Simulation summary

Within DFT-LDA, FeSi-type RuSi (P2_13) (+1.6% uniaxial deformation along [110]) is found to have a calculated smallest direct gap of 0.284 eV. In the lab, unstrained RuSi (P213) shows a band gap of 0.31 eV (activated resistivity).
Tl2GeSe3 (P-1) was studied in r2SCAN meta-GGA, where its calculated smallest direct gap equals 1.590 eV. In experiments on it, the band gap is 1.7 eV (triclinic).
rhombohedral BiAu3Na2RbSb (R3m) was studied in r2SCAN meta-GGA, where its calculated smallest direct gap equals 0.440 eV.
MgSn5O6 (P4mm) (at 6 GPa) was studied in HSE06@PBE, where its calculated smallest direct gap equals 1.964 eV.